First-principles data

D0c Pt<sub>3</sub>Al by LDA (remark: doubtful: it includes the strain energy of another functional's geometry) -> formation energy per atom -0.72 eV atom⁻¹; vs experiment: Pt3Al (P4/mbm): formation enthalpy -280 kJ/mol (quoted from the de Boer 1988 and Pretorius 1991 compilations)
Nb<sub>3</sub>As<sub>2</sub> in P4/m by r2SCAN -> formation energy per atom -0.68 eV atom⁻¹
SbTeSe4 in C2 by r²SCAN+D3(BJ) -> formation energy per atom -0.09 eV atom⁻¹
NaGeO in I4/mmm by PBEsol -> formation energy per atom -1.04 eV atom⁻¹
Zr<sub>3</sub>NbAl<sub>2</sub>C<sub>2</sub> in P-6m2 by WC (remark: doubtful: it includes the strain energy of another functional's geometry) -> formation energy per atom -0.69 eV atom⁻¹
Ti2MoAl in P4/mmm by MACE-MPA-0 (machine-learned potential) -> formation energy per atom -0.34 eV atom⁻¹
Ti<sub>5</sub>Al in P-62m by PET-MAD-S 1.6 (machine-learned potential) -> formation energy per atom -0.17 eV atom⁻¹
Tb2Ni2Sn in P4/mbm by PBE -> formation energy per atom -0.59 eV atom⁻¹